r2SCAN meta-GGA run on AlBe2AgO4 (No. 164) finished: E_f = -2.6 eV per atom
r2SCAN+U run on Rh2AlFeO6 (No. 187) finished: E_f = -1.7 eV per atom
r2SCAN+D4 run on (C6H4O2)(Cl2) (P-1) finished: E_f = -0.2 eV per atom
r2SCAN meta-GGA run on K2MnPt2 (Ibam) finished: E_f = 0.0 eV per atom
r2SCAN meta-GGA run on Ni3Fe2Te2O12 (R3) finished: E_f = -1.3 eV per atom
r2SCAN meta-GGA run on wolframite indium tantalate (No. 13) finished: E_f = -2.6 eV per atom
HSE06 hybrid DFT run on CuKF4 (No. 12) finished: E_f = -2.0 eV per atom
r2SCAN+U run on Ni3Ca2F15 (No. 1) finished: E_f = -2.4 eV per atom
r2SCAN meta-GGA run on BaC4O4 (barium squarate) (No. 140) finished: E_f = -1.3 eV per atom
r2SCAN+rVV10 run on strontium chromium rhenium oxide double perovskite (No. 87) finished: E_f = -2.7 eV per atom
r2SCAN meta-GGA run on SrB2P2O9 (No. 5) finished: E_f = -2.7 eV per atom
r2SCAN+U run on UNa2F6 (No. 14) finished: E_f = -3.6 eV per atom
DFT (PBE) run on CuLiNa2Te2 (No. 72) finished: E_f = -0.7 eV per atom
r2SCAN+rVV10 run on alfredopetrovite (Al2(SeO3)3·6H2O) finished: E_f = -1.4 eV per atom
r2SCAN+rVV10 run on hexagonal ZIS (No. 164) finished: E_f = -0.8 eV per atom
r2SCAN meta-GGA run on Mn3Co6Sn2As (Cmcm) finished: E_f = -0.1 eV per atom
r2SCAN meta-GGA run on TaBa3As5 (No. 176) finished: E_f = -1.0 eV per atom
r2SCAN meta-GGA run on Cu3MnO4 (Pnnm) finished: E_f = -1.2 eV per atom
r2SCAN+rVV10 run on BiAu2Cs (No. 129) finished: E_f = -0.2 eV per atom
DFT (PBE) run on BiNa3O3 (No. 148) finished: E_f = -1.3 eV per atom
r2SCAN meta-GGA run on AgNbSe2 (P63mc) finished: E_f = -0.7 eV per atom
DFT (PBE) run on TmCo2Ir2B4 (P42) finished: E_f = -0.6 eV per atom
DFT (PBE) run on cubic potassium hexachlororhenate(IV) finished: E_f = -1.3 eV per atom [observed: formation enthalpy = -1333 kJ/mol (solution thermochemistry)]
r2SCAN meta-GGA run on Nd3MnAlS7 (P63) finished: E_f = -2.0 eV per atom
r2SCANh run on AlZnLi3S4 (No. 4) finished: E_f = -1.4 eV per atom
DFT (PBE) run on Ir3OsCe2Si4 (No. 115) finished: E_f = -1.0 eV per atom
r2SCAN+rVV10 run on ScHBr (No. 166) finished: E_f = -1.3 eV per atom
r2SCAN meta-GGA run on Ru3YB2 (No. 191) finished: E_f = -0.5 eV per atom
DFT (PBE) run on FeBeF4 (No. 63) finished: E_f = -2.5 eV per atom
r2SCAN meta-GGA run on Fe(OH)F (Pnma) finished: E_f = -1.6 eV per atom
r2SCAN meta-GGA run on Ta2HfO6 (No. 136) finished: E_f = -3.1 eV per atom
r2SCAN meta-GGA run on MgNiSi (Cmcm), no spin finished: E_f = -0.4 eV per atom